{"formula": "C2Si(11-20)", "sg": "P3m1", "case": "5.9 Å thick", "xc": "HSE03", "theoretical Eg^dir [eV]": 1.037}
{"formula": "Bi5SbTe9", "sg": "Cm", "xc": "PBE0@PBE", "theoretical Eg^dir [eV]": 1.041}
{"formula": "alpha-V2O5", "sg": "Pmmn", "case": "sheet, 2 layers", "measured": "bulk V2O5 (Pmmn): smallest direct gap 2.3 eV (powder, diffuse reflectance)", "xc": "PBE+D3(BJ)", "theoretical Eg^dir [eV]": 2.062}
{"formula": "ZnSnAsP(0 1 0)", "sg": "Cc", "case": "8.1 Å thick", "xc": "WC", "theoretical Eg^dir [eV]": 1.094}
{"formula": "monoclinic NaOH", "xc": "DFT (PBEsol)", "theoretical Eg^dir [eV]": 3.005}
{"formula": "Sc4InN5", "sg": "Immm", "xc": "DFT (PBEsol)", "theoretical Eg^dir [eV]": 0.743}
{"formula": "AgInTe2", "sg": "I-42d", "case": "(110) surface, 6.7 Å film", "measured": "bulk AgInTe2 (I-42d): smallest direct gap 1.12 eV (300 K, absorption)", "xc": "DFT (PBE)", "theoretical Eg^dir [eV]": 0.983}
{"formula": "InAlPSb", "sg": "R3m", "xc": "DFT (PBEsol)", "theoretical Eg^dir [eV]": 0.161}